Calculated properties

Ti-Co-Al compound TiCoAl2, thin film exposing the (11-20) face, film thickness ~8 Å, plane indexed on the ordered lattice, Ge replacing the outermost Al atoms / PBEsol / avg. NN distance rNN: 2.482 Å / vertical distance between the top and bottom atoms: 6.946 Å / shortest interatomic distance between a substituted site and the remainder of the film: 2.441 Å
RuRhAlSi (space group F-43m) / HSE12s / calculated band gap Eg: 0.0 eV
Ba2HgAsSb (space group P-1), neutral V_As defect, calculated in a cell of 30 atoms / r2SCAN / calculated widest band gap in the vicinity of the Fermi level: 0.615 eV / calculated energy gap between occupied and unoccupied states: 0.000 eV
magnesium acetylide (space group P42/mnm), Cu_Mg defect, site fraction 1/16 / r2SCAN / ΔE_sub: 3.1 eV
Pt-Cu-Ga compound Pt5Cu2Ga (space group Pbam) / r2SCAN / V/N: 14 Å³ per atom
Mg-Ga-Al compound Mg2Ga2Al3 (space group C2/m), (100) face, 9.5 Å thick film / PBEsol / E_surf: 0.8 J/m²
GeSSe (space group P21/c) / rev-vdW-DF2 (remark: doubtful) / hole conductivity effective mass (directional harmonic mean): 0.728 m0
La6PtSe3S2 (space group P-1), neutral V_Se defect (site 2 of 2), calculated in a cell of 36 atoms / r2SCAN / DOS within ~0.4 eV of EF: 0.643 states/eV per atom
Ti-Co-Ga compound Ti3Co2Ga3 (space group P-62m), (10-10) face, 5.7 Å thick film / r2SCAN+rVV10 / E_surf: 2.7 J/m²
bcc chromium metal, (311) face, 6.4 Å thick film / HSE12s / calculated band gap Eg: 0.0 eV [lab value: bulk Cr (Im-3m): band gap = 0 eV (a metal, no gap)]
TiC2O6 (space group P21/c) / PBEsol / compression modulus: 30 GPa
Pt-Pd-Cu-Sn compound PtPdCuSn (space group I-4m2), Mn_Pt defect, site fraction 1/8 / r2SCAN / DOS within ~0.4 eV of EF: 0.376 states/eV per atom / spin polarisation in the vicinity of the Fermi level: -2.13 % / total spin moment per cell: 3.104 μ_B / largest atomic spin magnetic moment: 3.911 μ_B
Mg-In compound Mg9In4 (space group I4/m), Ca_Mg defect (site 3 of 3), site fraction 1/27 / optB88-vdW (remark: doubtful: it includes the strain energy of another functional's geometry) / ΔE_sub: -0.5 eV
Y-Ir-Pt-Al compound Y2IrPt3Al4 (space group P-4m2), neutral V_Y defect, calculated in a cell of 40 atoms / r2SCAN+SOC / DOS within ~0.4 eV of EF: 0.490 states/eV per atom
YZrGe (yttrium zirconium germanide) (space group P4/nmm) / PET-MAD-S 1.6 (machine-learned potential) / elastic constant C44: 49.81 GPa / Hill-averaged Poisson ratio: 0.257 / longitudinal sound velocity vl (polycrystalline): 4.758 km/s / transverse sound velocity vt of the polycrystalline aggregate: 2.720 km/s / Debye temperature derived from elastic moduli: 314.8 K
TlCrOsO6 (thallium chromium osmium oxide) (space group P312), (11-20) face, 5.1 Å thick film / HSE06 / calculated band gap Eg: 3.0 eV
Rh2Si (space group Pnma) / r2SCAN+SOC / DOS within ~0.4 eV of EF: 0.638 states/eV per atom
lizardite (Mg3H4Si2O9) (space group P31m), 2D form, 1 monolayer / r2SCAN+rVV10 / E_f: -2.4 eV atom⁻¹
TaGe (space group P213), (001) surface, 12.7 Å film / HSE12 (remark: doubtful: it includes the strain energy of another functional's geometry) / E_surf: 2.2 J/m²
FeRh4Co (space group Pmmm), neutral Fe-on-Rh antisite (next to 4 Fe and 8 Rh), 48-atom cell, from the pure elements / SevenNet-l3i5 (machine-learned potential) / defect formation energy: -0.5 eV
Ir2PdSi2 (iridium palladium silicide) (space group P4/mbm), neutral V_Ir defect, calculated in a cell of 40 atoms / HSE06 / DOS within ~0.4 eV of EF: 0.262 states/eV per atom
Mn-Fe-Pd-Ni compound Mn2Fe3Pd3Ni2 (space group P4mm), (110) face, 7.6 Å thick film / HSEsol (remark: not the ground state) / DOS within ~0.2 eV of EF: 0.331 states/eV per atom / spin polarisation in the vicinity of the Fermi level: -22.30 % / largest atomic spin magnetic moment: 4.542 μ_B
MoReS2Te2 (space group P3m1) / r2SCAN+D3(BJ) / DOS within ~0.4 eV of EF: 0.468 states/eV per atom
ordered Hg0.375Zn0.625S (space group Pm), neutral V_Hg defect (site 3 of 3), 32-atom cell, chemical potentials of the pure elements / r2SCAN / defect formation energy: 2.7 eV
NbVO5 (niobium vanadium oxide) (space group Pmn21), Mo_Nb defect, 12.5% Mo doping / PBEsol / total spin moment per cell: 0.982 μ_B
Ti-Ru-Ni-Al compound TiRu4NiAl2 (space group R-3m), neutral V_Al defect, 32-atom cell, chemical potentials of the pure elements / MACE-MPA-0 (machine-learned potential) / defect formation energy: 4.0 eV
silicon disulfide (space group P21/c), Bi_S defect (site 2 of 2), site fraction 1/24 / rVV10 (remark: doubtful) / calculated widest band gap in the vicinity of the Fermi level: 0.988 eV
Na2TcI6 (space group R-3), sheet, 3 layers / LDA / calculated band gap Eg: 0.0 eV
Pt-Pd-Zn compound Pt5Pd2Zn (space group I4/mmm), Au_Pt defect (next to 8 Pt and 4 Zn), site fraction 1/25 / PBEsol / DOS within ~0.4 eV of EF: 0.988 states/eV per atom
Ga4BP4Sb, thin film exposing the (11-20) face, film thickness ~8 Å, plane indexed on the ordered lattice, N replacing the outermost P atoms / HISS / calculated Eg (direct): 1.042 eV
Pt-Ag compound Pt3Ag (space group R-3m), (11-20) face, 8.3 Å thick film / HISS (remark: doubtful: it includes the strain energy of another functional's geometry) / E_surf: 1.9 J/m²
Au7CuAl2 (space group I4/mmm), neutral Cu-on-Au antisite (11-fold site), 30-atom cell, from the pure elements / r2SCAN / defect formation energy: 0.4 eV